Calculated properties

formula & space group & case & method & result & experiment \\
\hline
YCo5 & P6/mmm, no. 191 & biaxially strained by -1.5% in the (0001) plane, cell otherwise fixed & LDA & near-Fermi-level density of states (DOS, window half-width ≈ 0.2 eV) 1.789 states/eV per atom; spin polarisation in the vicinity of the Fermi level -56.21 %; maximum local spin moment 1.347 μ_B & unstrained YCo5 (P6/mmm): ordered moment = 1.77 μB (for Co, polarized neutron diffraction) \\
Mg2SnSiO6 & R3, no. 146 & using the Mg2SnGeO6 cell parameters & r2SCAN0 & calculated smallest valence-to-conduction band gap at the same k-point 6.262 eV & - \\
alpha-BeCl2 & - & - & rev-vdW-DF2 & calculated Eg 6.32 eV & - \\
TaWN2 & Pmm2, no. 25 & ε_biax = +2% in the (010) plane & PET-OMat-S (machine-learned potential) & mean atomic volume 11.0 Å3/atom & - \\